{"compound": "Ga4AlAs5", "space_group": "R3m", "method": "GFN1-xTB (tight binding)", "remark": "without LO-TO splitting", "highest zone-center phonon [cm⁻¹]": 332}
{"compound": "Mn4Co4CN", "space_group": "P4/mmm", "system": "1.5 GPa", "method": "BLYP", "magnetic moment [μB per atom]": 1.41}
{"compound": "TaW2CN2", "space_group": "P3m1", "system": "2 GPa", "method": "r2SCAN meta-GGA", "density of states within about 0.4 eV of the Fermi level [states/eV per atom]": 0.477}
{"compound": "Pb2SnTiO6", "space_group": "P4mm", "method": "SevenNet-l3i5+D3(BJ) (machine-learned potential)", "elastic constant C44 [GPa]": 49.67, "Poisson's ratio (Hill average)": 0.286, "longitudinal speed of sound in a polycrystal [km/s]": 4.778, "transverse speed of sound in a polycrystal [km/s]": 2.615, "elastic Debye temperature [K]": 365.5}
{"compound": "Bi2Te3", "system": "sheet", "method": "DFT-LDA", "ionization energy [eV]": 5.55}
{"compound": "BaCd2P2", "space_group": "P-3m1", "method": "r2SCAN meta-GGA", "elastic constant C33 [GPa]": 99.66, "elastic constant C44 [GPa]": 32.05, "Poisson's ratio (Hill average)": 0.242, "longitudinal speed of sound in a polycrystal [km/s]": 4.330, "transverse speed of sound in a polycrystal [km/s]": 2.525, "elastic Debye temperature [K]": 282.3}
{"compound": "YSc2InN4", "space_group": "I-4m2", "system": "uniaxially strained by +0.8% along [110]", "method": "PET-OMat-S (machine-learned potential)", "energy relative to the unstrained cell [meV/atom]": 0.700, "uniaxial stress, positive in tension [GPa]": 2.185}
{"compound": "perovskite BaZrS3", "space_group": "Pnma", "system": "-1.5% isotropic strain within the (010) plane", "method": "DFT (PBE)", "energy relative to the unstrained cell [meV/atom]": 4.880, "mean in-plane stress, positive in tension [GPa]": -1.964}
{"compound": "alpha-Ti", "system": "+2.4% isotropic strain within the (0001) plane", "method": "DFT (PBEsol)", "volume [Å³ per atom]": 17.1, "measured": "unstrained Ti (P63/mmc): volume 17.66 Å³/atom (diffraction)"}
{"compound": "InGaO3", "space_group": "R-3", "system": "uniaxially strained by -2.4% along [1-100]", "method": "PET-OMat-S (machine-learned potential)", "energy relative to the unstrained cell [meV/atom]": 4.469, "uniaxial stress, positive in tension [GPa]": -5.072}
{"compound": "Ag3PO4", "space_group": "C2/c", "system": "+1% isotropic strain within the (010) plane", "method": "PET-OMat-S (machine-learned potential)", "energy relative to the unstrained cell [meV/atom]": 0.631, "mean in-plane stress, positive in tension [GPa]": 0.680}
{"compound": "In2GaP3", "space_group": "I-4m2", "method": "DFT (PBE)", "formation energy [eV per atom]": -0.27}